Simulation summary

| formula | space group | system | experiment | functional | result |
|---|---|---|---|---|---|
| low albite (NaAlSi$_3$O$_8$) | - | (10$\bar{1}$) facet | - | r2SCAN meta-GGA | surface energy 1.33 J/m^2 |
| hexagonal NdPdAs | P6$_3$/mmc | - | - | r2SCAN meta-GGA | density 8.39 g cm⁻³; signed distance to the hull of all other phases (positive above) -26 meV per atom; total density of states (TDOS) at E$_F$ 0.28 per eV per atom |
| ThCr2Si2-type YIr$_2$Si$_2$ | - | (001) facet | - | RPA, on RPBE's structures | CO adsorption energy (RPA) -1.11 eV |
| LiNbO3-type MgTiO3 | R3c | - | MgTiO3 (R-3): bulk modulus = 161 GPa (single crystal, high-pressure single-crystal X-ray diffraction) | r2SCAN+rVV10 | incompressibility 181 GPa |
| MAX-phase Zr$_2$InN | - | (10$\bar{1}$1) facet | - | r2SCAN meta-GGA | surface energy 1.58 J/m^2 |
| monoclinic LiSmO$_2$ | P2$_1$/c | - | - | r2SCAN meta-GGA | shear modulus 68 GPa; E 172 GPa |
| Mn3Ni9Ga3Al | Pm-3m | - | - | r2SCAN meta-GGA | formation enthalpy -0.37 eV per atom |
| orthorhombic ZnAl$_2$GeN$_4$ | Pmn2$_1$ | - | - | HSE06 hybrid DFT | V/N 10.9 Å³/atom |
| orthorhombic SrPbTi$_2$O$_6$ | Amm2 | - | Pb0.5Sr0.5TiO3 (alloy): optical gap = 3.55 eV (film) | G0W0 with spin-orbit coupling | calculated band gap 3.48 eV |
| wurtzite GaN | P63mc | Be on Ga's site | - | the study of a defect (r2SCAN, against HSE06's band edges) | E$_f$(defect) at E$_F$ = (E$_V$ + E$_C$)/2 for the most favorable chemical potentials 1.32 eV |
| triclinic Pd$_{13}$B$_2$ | P$\bar{1}$ | (01$\bar{1}$) facet | - | r2SCAN meta-GGA | E$_{vac}$ − E$_F$ 4.56 eV |
| orthorhombic ordered MgSe$_{0.8}$S$_{0.2}$ | Cmc2$_1$ | - | - | HSEsol | V/N 25.1 Å³/atom |
| cubic UFeRh$_2$ | Fm$\bar{3}$m | - | - | r2SCAN meta-GGA | maximum on-site magnetic moment 3.29 μ_B; magnetization 0.26 T; absolute spin polarisation at the Fermi level 69 %; E(lowest non-FM order) − E(FM) -219 meV per magnetic atom |
| trigonal DyAl$_2$Si$_2$ | P$\bar{3}$m1 | (10$\bar{1}$1) facet | - | the study of adsorption in HSE06+D4 (starting from r2SCAN's structures) | hydrogen adsorption energy E$_{ads}$ at the HSE06-D4 level -0.55 eV; HSE06-D4 adsorption energy of CO -0.78 eV; difference in adsorption energies (H minus CO) at the HSE06-D4 level 0.24 eV |
| monoclinic iron(III) sulfate | - | - | formation enthalpy = -2585.2 kJ/mol (monoclinic, 298.15 K, acid solution calorimetry) | r2SCAN+U | formation enthalpy -1.60 eV per atom |
| trigonal Pr$_3$SeS$_2$ | P$\bar{3}$m1 | - | - | r2SCAN+rVV10 | incompressibility 88 GPa |